First-principles data

We ran PBE0@PBE on HfZr2O6 (C2, monoclinic) (-2.4% uniaxial strain along [100]) and found that its calculated VBM–CBM gap is 6.86 eV.
We ran revPBE on ordered Hg0.5Zn0.5S (P3m1, trigonal) and found that its harmonic average of the effective mass of holes over crystal directions is 0.256 m₀.
When white tin (tin) (-2.4% uniaxial strain along [110], other dimensions held) is calculated with PET-OMAD-S (machine-learned potential), the lowest zone-centre optic mode frequency (negative when imaginary) is 42.66 cm^-1.
We ran LDA on NaCuI2 (R-3m, rhombohedral) and found that its conduction-band effective mass is 0.35 m₀.
When LiBeAs (P4/nmm, tetragonal) is calculated with PET-OMat-S (machine-learned potential), the lowest zone-centre optic mode frequency (negative when imaginary) is 122.3 cm^-1.
We ran optB88-vdW on YTaO4 (P-4m2) (at 6 GPa) (remark: doubtful: the cell isn't fully relaxed) and found that its volume is 11.1 Å³ per atom. Experimentally, YTaO4 (P2/c) at ambient pressure has a volume of 12.22 Å³/atom (diffraction).
When SrAl6HfO12 (C2) is calculated with PBE, the cell length a is 10.36 Å, the b-axis lattice constant is 9.132 Å, the cell parameter along the c axis is 5.902 Å, the density ρ is 4.046 g/cm3, the mean distance to the closest neighbouring atom is 1.811 Å and the β angle of the conventional unit cell is 114.3 deg.
We ran PBEsol on ScCd4 (I4/m) and found that its ΔH_f is -0.13 eV atom⁻¹.
When Re3MoS4Se4 (Pm, monoclinic) is calculated with PBE+D3(BJ), the density ρ is 8.271 g/cm3, the mean distance to the closest neighbouring atom is 2.429 Å, the cell length a is 5.688 Å, the b-axis lattice constant is 3.139 Å, the cell parameter along the c axis is 12.36 Å and the β angle of the conventional unit cell is 90.02 deg.
When PtReS4 (P2/m, monoclinic) (at 1 GPa) is calculated with r2SCAN+rVV10, the D(E) averaged from about 0.2 eV below to about 0.2 eV above E_F is 0.508 states/eV per atom.
When SrPbTiSnO6 (Pmm2, orthorhombic) (+3% biaxial strain in the (001) plane) is calculated with LDA, the cell length a is 5.724 Å, the b-axis lattice constant is 5.733 Å, the cell parameter along the c axis is 3.951 Å, the density ρ is 7.138 g/cm3, the mean distance to the closest neighbouring atom is 2.064 Å and the shortest Sr nearest-neighbour distance is 2.669 Å.
We ran revPBE on TiSiC2 (P3m1, trigonal) (P3m1 order with 38% unlike pairs) (remark: doubtful: it includes the strain energy of another functional's geometry) and found that its ΔH_f is -0.13 eV atom⁻¹.
When ordered Ta0.25Nb0.75S2 (P2/m, monoclinic) is calculated with r²SCAN, the volume is 19.9 Å³ per atom.
We ran MACE-MPA-0+D3(BJ) (machine-learned potential) on ordered InP0.5As0.25Sb0.25 (P-42m, tetragonal) and found that its ΔH_f is -0.12 eV atom⁻¹.
When TlReS4 (I41/amd, tetragonal) is calculated with HSE06@PBE, the calculated VBM–CBM gap is 1.54 eV.
When MgSnAs2 (R3m, rhombohedral) (-0.75% uniaxial strain along [11-20]) is calculated with r2SCAN+D3(BJ) (remark: doubtful), the D(E) averaged from about 0.2 eV below to about 0.2 eV above E_F is 0.032 states/eV per atom.
When Co2Al13Sn (Amm2, orthorhombic) is calculated with PET-OMat-S (machine-learned potential), the lowest zone-centre optic mode frequency (negative when imaginary) is -52.38 cm^-1.
We ran PBE0 on MgMnSeTe (Pmm2, orthorhombic) and found that its calculated VBM–CBM gap is 3.34 eV.
When ordered AlSe0.5S0.5 (P-6m2, hexagonal) (P-6m2 order with 0% unlike pairs) is calculated with PET-MAD-S 1.6+D3(BJ) (machine-learned potential), the total energy with respect to the P-6m2 configuration with 33% unlike-atom pairs is -0.308 meV per atom.
We ran PBEsol on Pb2MnS3 (C2/m, monoclinic) (-0.8% biaxial strain in the (100) plane) and found that its volume is 22.1 Å³ per atom.
When Ga2B4N3P3 (Cm, monoclinic) is calculated with PBEsol, the D(E) averaged from about 0.4 eV below to about 0.4 eV above E_F is 0.090 states/eV per atom.
We ran PBE on an isolated sheet of Hf2TiSnS8 (+1.6% biaxial strain in its plane) and found that its valence band maximum below the vacuum level is 6.40 eV.
We ran PET-OMAD-S (machine-learned potential) on ordered NiP0.5As0.5 (P-6m2, hexagonal) (+3% biaxial strain in the (0001) plane, other dimensions held) and found that its E(ε) − E(0) is 24.11 meV per atom and its mean biaxial stress (tension positive) is 9.177 GPa.
We ran PET-OMAD-S (machine-learned potential) on tetragonal tungsten trioxide (P4/nmm, tetragonal) and found that its G_Hill is 94.73 GPa, its Young's modulus (Voigt–Reuss–Hill average) is 240.3 GPa, its E − E(P6/mmm) is -20.18 meV per atom, its ν_H is 0.268, its longitudinal sound velocity v_l (polycrystalline) is 6.577 km/s and its transverse elastic wave velocity in the polycrystal is 3.700 km/s.
We ran PBE on ordered Sn0.5Ge0.5 (F-43m, cubic) and found that its ΔH_f is 0.03 eV atom⁻¹.
We ran PBE+D3(BJ) on ordered In0.25Ga0.75Te (P3m1, trigonal) (+1% biaxial strain in the (0001) plane) (remark: doubtful) and found that its D(E) averaged from about 0.2 eV below to about 0.2 eV above E_F is 0.019 states/eV per atom.
When zinc-blende ZnSe is calculated with PBEsol, the G_Hill is 28.78 GPa, the Young's modulus (Voigt–Reuss–Hill average) is 75.25 GPa, the C11 is 88.93 GPa, the C12 is 53.04 GPa and the C44 is 39.51 GPa. When it is measured, the shear modulus is 28.9 GPa (polycrystal, ultrasonic pulse-echo overlap), the Young's modulus is 69 GPa, the C11 is 89.5 GPa (zinc blende), the C12 is 48.81 GPa (cubic, single crystal, 298 K, constant E) and the C44 is 44.05 GPa (cubic, single crystal, 298 K).
We ran r²SCAN on YLuO3 (P3m1, trigonal) and found that its conduction-band effective mass is 0.81 m₀.
We ran rev-vdW-DF2 on CuGaCl4 (Cmmm, orthorhombic) (at 8 GPa) (remark: doubtful: the gap is so narrow that the bands may be inverted) and found that its harmonic average of the effective mass of holes over crystal directions is 1.917 m₀.
We ran MACE-MPA-0 (machine-learned potential) on DyPtBi (F-43m, cubic) (+3.6% biaxial strain in the (001) plane) and found that its volume is 26.4 Å³ per atom.
When YScSi2O7 (C2, monoclinic) is calculated with RPBE, the conduction-band effective mass is 2.18 m₀.
We ran TPSS on CsGaOTe (Pmm2, orthorhombic) and found that its D(E) averaged from about 0.2 eV below to about 0.2 eV above E_F is 0.182 states/eV per atom and its Fermi velocity averaged over the Fermi surface is 9.235 10⁵ m/s.